LiH [#225], at 5 GPa; LDA; isotropic shear modulus μ (Hill approximation) 59.68 GPa; Hill-averaged Young's modulus 132.6 GPa; stiffness matrix element C11 141.0 GPa; stiffness matrix element C12 14.60 GPa; stiffness matrix element C44 57.45 GPa [experiment: LiH (Fm-3m) at ambient pressure: shear modulus 36 GPa (isotropic average of measured elastic constants), Young's modulus 76 GPa (polycrystal, 298 K, 7Li isotope, ultrasound), C11 63.6 GPa (single crystal, ultrasonic sound velocity), C12 15 GPa (single crystal, ultrasonic), C44 46.04 GPa (single crystal, 298 K, natural Li isotopes, adiabatic)]
hcp Na; LDA (remark: without LO-TO splitting); highest optical phonon frequency at Γ 133 cm^-1